When the (100) face of Ta2HfB4 [Immm, #71] is calculated with r²SCAN, the surface formation energy is 3.49 J m-2.
We ran r²SCAN on AgVI3 [Pnma] and found that its formation enthalpy is -0.57 eV/atom.
When the (10-13) face of Sn3Te2S [P-3m1, #164] is calculated with r2SCAN+rVV10 (remark: perhaps lowered by a distortion), the surface formation energy is 0.31 J m-2.
When ZnKSb [P63/mmc, #194] is calculated with r²SCAN, the ρ_calc is 4.02 g/cm3, the signed distance to the hull of all other phases (positive above) is -107 meV per atom and the cohesive energy per atom is 2.15 eV/atom.
We ran r2SCAN+U on Ni2GeO4 [Fd-3m] and found that its max. atomic moment is 1.70 Bohr magnetons, its saturation magnetization is 0.00 T and its FM stabilisation energy against the most favourable competing order is -3 meV per magnetic atom. When Ni2GeO4 (Fd-3m) is measured, the ordered moment is 2.2 μB (cubic, for Ni, 4.2 K).
We ran r²SCAN on the (0001) face of Pt3Ru4 [R-3m, #166] and found that its surface formation energy is 1.36 J m-2.
We ran r²SCAN on Sc5AsSe4 [Immm] and found that its mean atomic volume is 20.4 Å^3/atom.
When zinc monoarsenide (ZnAs) [Pbca, #61] is calculated with r²SCAN, the relative mass loss Δm/m0 for the first As removal step is 17.8 %.
We ran r²SCAN on Co5CaP3 [Cmcm, #63] and found that its G is 99 GPa and its Young's modulus E is 250 GPa.
When LaAsTe3 [Pna21] is calculated with HSE, the calculated band gap Eg is 1.18 eV.
When Ni9ZnO10 [P-1, #2] is calculated with r2SCAN+U, the net magnetization is 0.10 μB/atom.
When NbTi3C4 [Pm-3m, #221] is calculated with PBEsol+DMFT at 600 K with a fixed double counting, paramagnetic, the charge gap of the paramagnetic DMFT solution is 0.0 eV, the DMFT quasiparticle mass enhancement m*/mb is 1.10, the Sommerfeld coefficient γ per formula unit from DMFT is 5.0 mJ/(mol K²), the equal-time local moment from DMFT is 1.494 Bohr magnetons and the long-time μ_loc (DMFT) is 0.00 Bohr magnetons.
We ran r2SCAN+rVV10 on Pt2CuCa7O12 [C2, #5] and found that its ρ_calc is 5.64 g/cm3, its signed distance to the hull of all other phases (positive above) is 13 meV per atom and its cohesive energy per atom is 5.40 eV/atom.
When Ni2Sr3H9 [I4/mmm, #139] is calculated with r²SCAN, the mean atomic volume is 10.6 Å^3/atom.
We ran HSE on sulphotsumoite (Bi3Te2S) and found that its calculated band gap Eg is 0.00 eV.
When corundum-type divanadium trioxide [R-3c, #167] is calculated with r²SCAN, the mean atomic volume is 9.9 Å^3/atom. Experiment gives it a volume of 9.88 Å³/atom (diffraction).
We ran derived from the RPA on the volume (on r2SCAN's orbitals) on BaYAgSe3 [Cmcm] and found that its RPA mass density is 5.923 g/cm3.
We ran AFQMC on the volume (with the RPA's size correction and r2SCAN's curve) on θ-aluminum(III) oxide [C2/m, #12] and found that its bulk modulus K calculated with AFQMC is 199 GPa and its AFQMC atomic volume is 9.45 Å^3/atom. Measurements on it find a volume of 9.37 Å³/atom (diffraction). Measurements on Al2O3 (corundum, R-3c) find a bulk modulus of 253 GPa (adiabatic).
When Y2SrTe4 [P2/m, #10] is calculated with AFQMC on the volume (against r2SCAN), the ΔV/V (AFQMC − DFT) is -2.6 %.
We ran r2SCAN+rVV10 on In3Ir2Ba [Cmcm, #63] and found that its mean atomic volume is 23.1 Å^3/atom.
We ran r²SCAN on Th5PSe4 [I4/m] and found that its G is 34 GPa and its Young's modulus E is 93 GPa.
We ran r2SCAN+U on Gd2CuS2O14Te2 [P-1, #2] and found that its calculated Eg^dir is 2.64 eV.
We ran r²SCAN on the (116) face of ordered Mg0.5Cd0.5GeP2 [I-4, #82] and found that its surface formation energy is 0.84 J m-2.
When Fe9Ti3O16 [P-1] is calculated with the RPA on the spins' coupling (on r2SCAN+U's orbitals), the RPA energy difference ΔE = E(AFM) − E(FM) is -75 meV per magnetic atom.
When ZnK2Te2 [P-4m2, #115] is calculated with G0W0 from r2SCAN, before the exciton, the calculated fundamental gap from G0W0 without electron–hole interaction is 2.08 eV.
We ran r²SCAN on Li2MnH4 [Cmmm] and found that its max. atomic moment is 3.47 Bohr magnetons, its saturation magnetization is 0.00 T and its FM stabilisation energy against the most favourable competing order is -36 meV per magnetic atom.
We ran r²SCAN on Au7Pd5 [C2/m, #12] and found that its ρ_calc is 16.11 g/cm3, its signed distance to the hull of all other phases (positive above) is 31 meV per atom, its cohesive energy per atom is 3.78 eV/atom and its electronic DOS g(EF) is 0.36 per eV per atom.
We ran r2SCAN+rVV10 on the (111) face of elpasolite caesium lithium yttrium chloride and found that its ionization potential is 6.63 eV.
When Ti3Al [P63/mmc] is calculated with r²SCAN, the net magnetization is 0.00 μB/atom.
When MoCr3O6 [R3, #146] is calculated with r2SCAN+U+rVV10, the bulk modulus B0 is 228 GPa.
We ran r2SCAN+rVV10 on 1T-vanadium(IV) sulfide and found that its mean atomic volume is 17.6 Å^3/atom.
We ran LDA+U, by the generalised Bloch theorem on Ti2MnMgO6 [R3, #146] and found that its generalized Bloch theorem (GBT) stabilization energy of a spin spiral with respect to the lowest-energy collinear configuration is 0.0 meV per magnetic atom.